Simulation summary

[PET-OMat-S (machine-learned potential)] BeLiAs (P4/nmm, No. 129), -3% biaxial strain in the (100) plane: average volume per atom = 13.7 Å³ per atom; vs expt.: unstrained BeLiAs (P4/nmm): volume 14.57 Å³/atom (diffraction)
[SevenNet-l3i5 (machine-learned potential)] Ag2TaAsO6 (P-1): average volume per atom = 15.3 Å³ per atom
[PET-MAD-S 1.6+D3(BJ) (machine-learned potential)] ZnCsAs (C2/m, No. 12), at 4 GPa: average volume per atom = 27.6 Å³ per atom
[DFT (PBEsol)] Pd₂CaSb (R-3m, No. 166): average volume per atom = 20.9 Å³ per atom
[rVV10] CuMnSe₂ (P-4m2, No. 115): average volume per atom = 21.5 Å³ per atom
[DFT (PBEsol)] ordered AlTe₀.₅Se₀.₅ (C2, No. 5): average volume per atom = 22.0 Å³ per atom
[r2SCAN meta-GGA] CuKCl₂ (R-3m, No. 166): average volume per atom = 35.3 Å³ per atom
[r2SCAN meta-GGA] strontium metasilicate (SrSiO₃) (Pm-3m, No. 221), -1.6% uniaxial strain along [110]: average volume per atom = 9.7 Å³ per atom; vs expt.: unstrained SrSiO3 (C2/c): volume 14.92 Å³/atom (293 K, diffraction)
[r2SCAN meta-GGA] AlIn₂ScO₆ (C2/m, No. 12): average volume per atom = 11.0 Å³ per atom
[r²SCAN+rVV10+SOC] CrB-type scandium monosilicide: average volume per atom = 18.0 Å³ per atom
[r2SCAN meta-GGA] Pt₂WTi₃ (P4/mmm, No. 123): average volume per atom = 15.7 Å³ per atom
[r2SCAN meta-GGA] Ni₉Pd₂Li (P-3m1, No. 164): average volume per atom = 11.4 Å³ per atom
[r2SCAN meta-GGA] NbAu₃Te₄ (P-43m, No. 215): average volume per atom = 30.9 Å³ per atom
[LAK] cubic MoBaO₃, +1% uniaxial strain along [001]: average volume per atom = 13.7 Å³ per atom
[SevenNet-0 (machine-learned potential)] Mo₂V₃ (R-3m, No. 166): average volume per atom = 14.4 Å³ per atom
[r2SCAN meta-GGA] TiNa₂TeO₆ (R3, No. 146), -0.8% biaxial strain in the (0001) plane: average volume per atom = 12.2 Å³ per atom